DFT results

We ran DSH on tetragonal LaAgOSe [P4/nmm, No. 129] and found that its calculated bandgap energy is 2.6 eV.
When SiO2 [P212121] (-1% biaxial strain in the (010) plane) is calculated with BEEF-vdW, the calculated bandgap energy is 5.8 eV. Experimentally, unstrained SiO2 (amorphous) has a band gap of 8.9 eV (approximate).
We ran hybrid DFT (HSE06) on orthorhombic Ti4NbW3Cu4 [Fmm2, No. 42] and found that its calculated bandgap energy is 0.0 eV.
We ran rVV10 on trigonal Mo2Zr2S5Te3 [P3m1, No. 156] and found that its calculated bandgap energy is 0.0 eV.
We ran WC on tetragonal Pb5S2SeTe2 [I4mm, No. 107] and found that its calculated bandgap energy is 0.6 eV.
When trigonal Sb3Ga3N5As [P3m1, No. 156] (under biaxial strain of +1% in the (0001) plane) is calculated with r²SCAN+rVV10, the calculated bandgap energy is 0.0 eV.
We ran PBEsol+D3(BJ) on monoclinic Ba2InSbP [P21/m, No. 11] (at 0.5 GPa) and found that its calculated bandgap energy is 0.0 eV.
When monoclinic tantalum ditelluride [C2/m, No. 12] (at 6 GPa) is calculated with r²SCAN+D3(BJ), the calculated bandgap energy is 0.0 eV. Experimentally, TaTe2 (C2/m) at ambient pressure has a band gap of 0 eV (metallic, no gap).
When rhombohedral Na2LiWO3F3 [R3, No. 146] is calculated with hybrid DFT (HSE06), the calculated bandgap energy is 6.2 eV.
When monoclinic C10H10F6IN2P [C2/m, No. 12] (under biaxial strain of -0.5% in the (100) plane) is calculated with CAM-B3LYP, the calculated bandgap energy is 7.8 eV.
When cubic Fe12Mn3Ni [Pm-3m, No. 221] is calculated with DFT (PBEsol), the calculated bandgap energy is 0.0 eV.
We ran DFT (LDA) on orthorhombic Ti3Co3IrAl [C2221, No. 20] and found that its calculated bandgap energy is 0.0 eV.
We ran DFT (PBEsol) on Zr3TiO8 [I-42m] (-0.8% biaxial strain in the (001) plane) and found that its calculated bandgap energy is 3.4 eV.
When orthorhombic CuGaSiSe4 [Ama2, No. 40] is calculated with hybrid DFT (HSE06), the calculated bandgap energy is 0.6 eV.
When orthorhombic Ba2HfOS3 [Immm, No. 71] (under biaxial strain of -0.5% in the (001) plane) is calculated with hybrid DFT (HSE06), the calculated bandgap energy is 2.6 eV.
When triclinic Au2CdSiSeTe3 [P1, No. 1] is calculated with hybrid DFT (HSE06), the calculated bandgap energy is 1.2 eV.
When Bi4STe5 [Cm] is calculated with HSEsol, the calculated bandgap energy is 0.8 eV.
When trigonal RbCdSbCl6 [P312, No. 149] (under biaxial strain of +1.2% in the (0001) plane) is calculated with hybrid DFT (HSE06), the calculated bandgap energy is 4.3 eV.
We ran TASK on rhombohedral Mg4HgTe5 [R-3m, No. 166] (at 2 GPa) and found that its calculated bandgap energy is 0.0 eV.
We ran DFT (PBEsol) on double perovskite Ca2CoWO6 (ferromagnetic) and found that its calculated bandgap energy is 0.0 eV.
We ran DFT (r2SCAN) on rhombohedral Ti2SiN [R-3m, No. 166] (in the Ti2GeN lattice) and found that its calculated bandgap energy is 0.0 eV.
When monoclinic ScIn4 [P21/m, No. 11] (in the YIn4 lattice) is calculated with hybrid DFT (HSE06), the calculated bandgap energy is 0.0 eV.
When monoclinic Ti5Te6Se2 [C2/m, No. 12] is calculated with hybrid DFT (HSE06), the calculated bandgap energy is 0.0 eV.
When orthorhombic GeSnC [F222, No. 22] is calculated with hybrid DFT (HSE06), the calculated bandgap energy is 0.0 eV.
When tetragonal PdAgGa2 [P4/mmm, No. 123] (in the PdCuGa2 lattice) is calculated with hybrid DFT (HSE06), the calculated bandgap energy is 0.0 eV.
When Cu2ZnSiSSe3 [Cm] (Cm order with 67% unlike pairs) is calculated with GW (G0W0@HSE06), the calculated bandgap energy is 1.9 eV.
When trigonal TiAgAl3 [P3m1, No. 156] (at 5 GPa) is calculated with LAK, the calculated bandgap energy is 0.0 eV.
We ran DFT (LDA) on rock salt plutonium monoantimonide (under biaxial strain of +0.75% in the (001) plane) and found that its calculated bandgap energy is 0.0 eV.
We ran B3PW91 on In5AlGa2PAs7 [Pm] (-4.5% biaxial strain in the (100) plane) and found that its calculated bandgap energy is 1.1 eV.
When orthorhombic Ge3SiC2 [Imm2, No. 44] (at 5 GPa) is calculated with hybrid DFT (HSE06), the calculated bandgap energy is 0.0 eV.
We ran DFT (r2SCAN) on In2Al2NAs3 [Amm2] (+4.5% shear strain between [100] and [001]) and found that its calculated bandgap energy is 0.0 eV.
When FeIrPtGa [F-43m] (on the lattice of FeIrNiGa) is calculated with hybrid DFT (HSE06), the calculated bandgap energy is 0.0 eV.